## Cs2Tl8Al10HfGe9O40 [P-4]
DFT-HSE06 results
heat of formation: -2.16 eV per atom

## monoclinic Bi2(CO3)3 [Cm, #8]
rev-vdW-DF2 results
heat of formation: -1.40 eV per atom

## monoclinic Ca2AgNi2(AsO4)3 [C2/c, #15]
r²SCAN+U results
heat of formation: -1.85 eV per atom

## monoclinic K2Cd2Te3 [C2/c, #15]
r²SCAN+rVV10 results
heat of formation: -0.88 eV per atom

## triclinic Cu2MoO4 [P-1, #2]
r²SCAN+U results
heat of formation: -1.32 eV per atom

## orthorhombic WMn3B4 [Cmc21, #36]
DFT-r2SCAN results
heat of formation: -0.41 eV per atom

## CdAlBiTe [R3m]
r²SCAN+rVV10 results
heat of formation: -0.25 eV per atom

## CeMo2O8 [P-3m1]
r²SCAN+rVV10 results
heat of formation: -2.50 eV per atom

## NaAcO2 [P21/c]
r²SCAN+rVV10 results
heat of formation: -2.82 eV per atom

## trigonal ordered Ga0.2Al0.8As [P3m1, #156]
DFT-HSE06 results
heat of formation: -0.58 eV per atom

## monoclinic BaPtP2O7 [C2/m, #12]
r²SCAN+rVV10 results
heat of formation: -2.32 eV per atom

## trigonal GeSi2As [P-3m1, #164]
r²SCAN+D4 results
heat of formation: -0.01 eV per atom

## InSn4Sb7 [P-3m1]
optB88-vdW results
heat of formation: 0.00 eV per atom

## tetragonal TiCo4Be3 [P4/mmm, #123]
DFT-r2SCAN results
heat of formation: -0.25 eV per atom

## cubic LiTiCoSi [F-43m, #216]
DFT-r2SCAN results
heat of formation: -0.59 eV per atom

## triclinic Cs2Al2OSe3 [P-1, #2]
DFT-r2SCAN results
heat of formation: -1.71 eV per atom

## rhombohedral Sb5Te11 [R-3m, #166]
rev-vdW-DF2 results
heat of formation: -0.05 eV per atom

## trigonal V3BN [P-3m1, #164]
DFT-r2SCAN results
heat of formation: -0.83 eV per atom

## CaTiO3 [R-3]
DFT-r2SCAN results
heat of formation: -3.40 eV per atom
lab value: CaTiO3 (Pnma): formation enthalpy -1661 kJ/mol (298 K, Kubaschewski's thermochemical tables)

## monoclinic SbAsTe3 [P21/m, #11]
r²SCAN+rVV10 results
heat of formation: -0.06 eV per atom

## trigonal ScGe3Te6 [P312, #149]
DFT-r2SCAN results
heat of formation: -0.39 eV per atom

## wurtzite-derived Mg2SbN3
DFT-r2SCAN results
heat of formation: -0.53 eV per atom

## tetragonal TaNb2HO3 [P4/mmm, #123]
DFT-r2SCAN results
heat of formation: -1.89 eV per atom

## hcp Au [P63/mmc]
DFT-r2SCAN results
heat of formation: 0.00 eV per atom